First-principles data

compound; space group; system; method; result; measured
NiAs-type magnesium selenide; No. 194; ε_biax = +1.5% in the (0001) plane, all other strains zero; DFT-r2SCAN; calculated band gap 3.06 eV; unstrained MgSe (zinc blende, F-43m): band gap 4.05 eV (300 K)
MnGaGe; No. 129; -; LDA+SOC; net spin moment 0.68 μB per atom; net moment 0.553 μB/atom (at 4.2 K, from the saturation magnetisation)
IrCuAl2; Cmme; -; DFT-r2SCAN; near-Fermi-level density of states (DOS, window half-width ≈ 0.4 eV) 0.081 states/eV per atom; -
Sc4Cu4O4SSe3; No. 99; -; DFT-HSE06; calculated min. direct gap 2.452 eV; -